DFT results

Calculations on LaCoAl6 in P4/mmm with LDA yield an energy of formation of -0.40 eV per atom.
Calculations on MgSrCu₂ in P6₃/mmc, #194 with r2SCAN yield a resistivity at 300 K of 11.7 μΩ cm.
With HSE06, we obtain for RhIn₂ in I4/mcm, #140 a bulk modulus of 28 GPa.
Calculations on NiRhPt₄Al₆ in I4/mmm, #139 with PET-OMat-S (machine-learned potential) (remark: without LO-TO splitting) yield a top optical phonon of 337 cm⁻¹.
With r2SCAN+D3(BJ)-ATM, we obtain for InB₃Sb₂As₂ in Amm2, #38 (-3% biaxial strain in the (001) plane) a volume of 18.5 Å³ per atom.
Calculations on beta-magnesium silicide (-1.5% biaxial strain in the (110) plane) with PBEsol yield a volume of 20.6 Å³ per atom. Experiment gives unstrained Mg2Si (Fm-3m) a volume of 21.22 Å³/atom (diffraction).
With r2SCAN, we obtain for cubic rubidium hexafluorosilicate a volume of 16.4 Å³ per atom.
With GW (G0W0 from HSE06), we obtain for chalcopyrite zinc germanium arsenide (-3% uniaxial strain along [100]) a theoretical band gap of 1.26 eV. Experiment gives unstrained ZnGeAs2 (I-42d) a band gap of 1.16 eV (thermal gap, extrapolated to 0 K, conductivity).
Calculations on RuCoPbO₆ in P312, #149 (at 2 GPa) with HSE06 (remark: doubtful) yield a volume of 10.8 Å³ per atom.
With PBEsol+DMFT, we obtain for SrTiSb in I4/mmm a theoretical band gap of 0.00 eV.
Calculations on Sc₂ZnC in P6₃/mmc, #194 with HSE06 yield a theoretical band gap of 0.00 eV.
With HSE06, we obtain for In3Al2As2Sb3 in Imm2 a theoretical smallest direct gap of 0.762 eV.
Calculations on Ba₂NH (barium nitride hydride) in P-3m1, #164 with r2SCAN yield a lattice constant a of 3.915 Å, a lattice constant c of 6.943 Å, a density of 5.219 g/cm³ and a mean distance to the nearest neighbour of 2.792 Å.
With MACE-MPA-0 (machine-learned potential), we obtain for VAl₂W₃ in P4/mmm, #123 an elastic constant C44 of 71.19 GPa and a Poisson's ratio (Hill average) of 0.370.
Calculations on PtPd3 in Cmmm with PET-OMAD-S (machine-learned potential) yield a shear modulus (Hill average) of 48.47 GPa, a Young's modulus (Hill average) of 135.6 GPa, a Poisson's ratio (Hill average) of 0.399, a longitudinal speed of sound in a polycrystal of 4.440 km/s, a transverse speed of sound in a polycrystal of 1.821 km/s and an elastic Debye temperature of 251.0 K.
Calculations on VGe₂ (vanadium digermanide) in I4/mmm, #139 with HSE06 (remark: without LO-TO splitting) yield a top optical phonon of 257 cm⁻¹.